First-principles data

trigonal In4GaAlP6 (P3m1), neutral missing P atom (VP) (site 2 of 6), 48-atom cell by DD-RSH-CAM => calculated widest gap in the density of states around EF 0.261 eV, calculated E_gap (HOMO-LUMO) 0.000 eV
orthorhombic La2OS2 (Ibam) by PBEsol+D3 => calculated widest gap in the density of states around EF 0.914 eV, calculated E_gap (HOMO-LUMO) 0.914 eV
CaSnO3 (R-3), Hf substituting for Ca, 1 in 6 by B1WC (remark: doubtful) => calculated widest gap in the density of states around EF 1.516 eV [measured: undoped CaSnO3 (R-3): band gap 4.4 eV (powder, optical absorption)]
tetragonal CsZn4As3 (P4/mmm), neutral missing As atom (VAs) (4-fold site), 32-atom cell by HSE06 hybrid DFT => calculated widest gap in the density of states around EF 0.667 eV, calculated E_gap (HOMO-LUMO) 0.000 eV
monoclinic Ag2ZnSiS4 (Pc), O incorporated on the S sublattice (OS) (site 2 of 4), 1 in 16 by HSE06 hybrid DFT => calculated widest gap in the density of states around EF 2.885 eV, calculated E_gap (HOMO-LUMO) 2.885 eV [measured: undoped Ag2ZnSiS4 (Pc): optical gap 3.28 eV (at an unstated temperature, by diffuse reflectance spectroscopy)]
In5Ga2P6As (R3m), Cd substituting for Ga (next to 4 P), 1 in 6 by HSE06 hybrid DFT => calculated widest gap in the density of states around EF 0.941 eV, calculated E_gap (HOMO-LUMO) 0.000 eV
monoclinic Na2AcSbTe4 (P2/m), Br incorporated on the Te sublattice (BrTe) (next to 1 Ac, 3 Na and 2 Sb), 1 in 16 by HSE06 hybrid DFT => calculated widest gap in the density of states around EF 1.057 eV, calculated E_gap (HOMO-LUMO) 0.000 eV
monoclinic CsRbTe3 (Cc) by HISS => calculated widest gap in the density of states around EF 1.329 eV, calculated E_gap (HOMO-LUMO) 1.329 eV